compound, space group, case, theory, remark, result, measured
CoRu2Sb, Fm-3m, under biaxial strain of +1% in the (111) plane, rVV10, -, "density of states within about 0.2 eV of the Fermi energy 1.081 states/eV per atom; ⟨vF⟩ 2.111 10⁵ m/s; spin polarisation of the electronic states near the Fermi level -21.79 %; maximum site-projected spin moment 1.793 Bohr magnetons; magnetocrystalline anisotropy per atom (positive favours an easy axis over an easy plane) -0.025 meV atom⁻¹; MCA energy density (+ easy axis, − easy plane) -0.267 MJ/m³", -
CdB2O4, I4/m, -2.4% uniaxial strain along [001], PBEsol, -, mean atomic volume 10.0 A^3/atom, -
ScNaS2O8, C2/m, -, PBEsol+U, -, calculated VBM–CBM gap 4.09 eV, -
La2Si2O7, P21, -, PBEsol, -, total (electronic + ionic) dielectric constant 30.6, -
HfPtSSe3, Cm, -, HSE06+D3, -, mean atomic volume 22.7 A^3/atom, -
LaPdGaSi, Cmcm, -, HSE06, -, density of states within about 0.2 eV of the Fermi energy 0.381 states/eV per atom; GH 52.08 GPa; Young's modulus E in the Hill approximation 132.8 GPa; Hill-averaged Poisson ratio 0.275; isotropic aggregate VP 4.912 km s⁻¹; vt (polycrystal) 2.737 km s⁻¹, -
ordered Bi2Se1.5Te1.5, R3m, under uniaxial strain of +0.8% in the [11-20] direction, PET-OMat-S+D3(BJ) (machine-learned potential), -, mean atomic volume 30.9 A^3/atom, -
RuInF6, R-3m, -, rev-vdW-DF2, not the ground state, total magnetic moment per atom 0.38 μ_B/atom, -
Pb2GeZnTe4, Cmmm, -, PET-OMat-S (machine-learned potential), -, mean atomic volume 31.6 A^3/atom, -
MnSbS2Br, C2/m, -, r²SCAN+rVV10, -, maximum site-projected spin moment 4.481 Bohr magnetons, -
AgCu2LaBi2, P-3m1, -, PBEsol, -, mean atomic volume 21.8 A^3/atom, -
ordered Hf0.25Ti0.75O2, Cm, under biaxial strain of -1% in the (001) plane, r²SCAN, -, mean atomic volume 11.9 A^3/atom, -
TaVN, P4/nmm, -, RPA@r²SCAN, -, ΔEf -0.92 eV per atom, -
K2BaMnV2O8, P-3m1, under biaxial strain of -2% in the (11-20) plane, PBEsol, -, mean atomic volume 14.1 A^3/atom, "unstrained K2BaMnV2O8 (P-3m1): volume 15.02 Å³/atom (293 K, diffraction)"
SnSi4C, Imm2, under biaxial strain of -1.2% in the (001) plane, r²SCAN, -, density of states within about 0.2 eV of the Fermi energy 0.157 states/eV per atom; strain energy 3.190 meV atom⁻¹; average in-plane stress (tensile positive) -2.074 GPa, -
In4AlP2Sb3, Imm2, on the lattice of In4AlAs2Sb3, r²SCAN, -, θD from elastic constants 248.7 K, -
CrIr3, Cmcm, -, HSE06, -, calculated VBM–CBM gap 0.00 eV, -
Ni3Si4, C2/m, under biaxial strain of +1.2% in the (010) plane, r²SCAN, -, strain energy 3.306 meV atom⁻¹; average in-plane stress (tensile positive) 3.446 GPa, -
Cu2HgGeTe4, Ama2, -, r²SCAN, -, density of states within about 0.4 eV of the Fermi energy 0.364 states/eV per atom; total-energy difference E − E(ordered I-42m) 57.06 meV atom⁻¹, -
Ga3Al2P2Sb3, I-4m2, +1.5% shear strain between [110] and [001], HSE06, -, calculated VBM–CBM gap 0.95 eV, -
CuCoSnSe4, Imma, under biaxial strain of +3% in the (001) plane, AM05, -, calculated VBM–CBM gap 0.00 eV, -
Sr2LiAuIn4, Amm2, -, r²SCAN, -, mean atomic volume 26.0 A^3/atom, -
Ca2BiTaO6, Amm2, -, rSCAN, doubtful, hole eff. mass (directional harmonic avg.) 1.530 mₑ, -
Mg2Pb5S5Se2, Cm, -, PBEsol, -, ΔEf -0.76 eV per atom, -
Pb2GeBr6, R-3m, -, rVV10, without LO-TO splitting, maximum zone-center phonon frequency (no LO-TO splitting) 170 cm^-1, -
MgPb2I6, C2/m, -, r²SCAN+rVV10, -, ΔEf -1.15 eV per atom, -
SrCaTiO4, Cmcm, fixed SrCaGeO4 cell, rigid-ion Morse (force field), -, GH 71.96 GPa; Young's modulus E in the Hill approximation 189.1 GPa; Hill-averaged Poisson ratio 0.314; isotropic aggregate VP 7.627 km s⁻¹; vt (polycrystal) 3.970 km s⁻¹; θD from elastic constants 570.7 K, -
BaVSe2H, P4/mmm, -, r²SCAN, not the ground state, density ρ 5.385 g cm⁻³; average nearest-neighbor distance ⟨dNN⟩ 2.497 Å; a 5.112 Å; c 4.097 Å; average Se-site bond length (2 nearest neighbors) 2.556 Å, -
Zr2TaVGe2, Immm, -, r²SCAN, -, density of states within about 0.2 eV of the Fermi energy 0.456 states/eV per atom; GH 83.76 GPa; Young's modulus E in the Hill approximation 213.6 GPa; Hill-averaged Poisson ratio 0.275; isotropic aggregate VP 5.552 km s⁻¹; vt (polycrystal) 3.092 km s⁻¹, -
ZrMn2Zn3, P4/mmm, under biaxial strain of -1% in the (001) plane, N12, -, density of states within about 0.4 eV of the Fermi energy 0.786 states/eV per atom; maximum site-projected spin moment 3.015 Bohr magnetons, -
Sr2SiS4, P21/m, -, WC, doubtful: it includes the strain energy of another functional's geometry, ΔEf -1.63 eV per atom, -
HgMg2S2Te, P3m1, -, r²SCAN, -, ΔEf -1.00 eV per atom, -